{"formula": "GeS", "case": "2D slab, biaxial strain ε∥ = +0.75%", "xc": "DFT (r2SCAN)", "ionization potential [eV]": 5.40}
{"formula": "ordered Sn₀.₁₂₅Si₀.₈₇₅", "sg": "P2₁/m, #11", "case": "uniaxial strain ∥ [001]: +1.6%", "xc": "MACE-MPA-0 (machine-learned potential)", "average volume per atom [Å³/atom]": 22.2}
{"formula": "CsSbP₂O₈", "sg": "P3̄, #147", "case": "uniaxial strain ∥ [0001]: +1.6%", "xc": "DFT (PBEsol)", "remark": "without LO-TO splitting", "highest phonon wavenumber at q = 0 (without LO–TO splitting) [1/cm]": 1218}
{"formula": "CrNbS₄", "sg": "Cmmm, #65", "case": "AFM stacking of FM (110) layers", "xc": "DFT (PBEsol)", "average volume per atom [Å³/atom]": 17.1}
{"formula": "ordered Si₀.₅Ge₀.₅", "sg": "Pmma, #51", "xc": "DFT (PBEsol)", "average volume per atom [Å³/atom]": 21.4}
{"formula": "Ga₄P₂AsSb", "sg": "Cm, #8", "xc": "PET-MAD-S 1.6 (machine-learned potential)", "remark": "without LO-TO splitting", "highest phonon wavenumber at q = 0 (without LO–TO splitting) [1/cm]": 346}
{"formula": "BaAl2TiO6", "sg": "P4/mmm", "xc": "SCAN", "conduction-band effective mass [m₀]": 1.07}
{"formula": "α-SnO", "case": "(001) biaxial strain, ε = +1.6%", "xc": "PBE+D3(BJ)", "average volume per atom [Å³/atom]": 17.8, "observed": "unstrained SnO (P4/nmm): volume 17.46 Å³/atom (diffraction)"}
{"formula": "ordered Hf₀.₇₅Ti₀.₂₅O₂", "sg": "I4̄2m, #121", "case": "in the Hf₃ZrO₈ lattice", "xc": "DFT (PBE)", "⟨dNN⟩ [Å]": 1.995, "average distance from the Ti site to its 4 nearest neighbors [Å]": 1.867}
{"formula": "PbSnSeTe", "sg": "P4/mmm, #123", "case": "external pressure of 4 GPa", "xc": "DFT-LDA", "average volume per atom [Å³/atom]": 27.2}
{"formula": "PdCo₅GeSi₅", "sg": "Pmm2, #25", "xc": "DFT (PBEsol)", "calculated electronic band gap [eV]": 0.00}
{"formula": "MgGeO₃", "sg": "R32, #155", "case": "(112̄0) biaxial strain, ε = -1.6%", "xc": "DFT (r2SCAN)", "elastic strain energy [meV per atom]": 6.666, "average in-plane stress (σxx + σyy)/2 (tensile > 0) [GPa]": -6.677}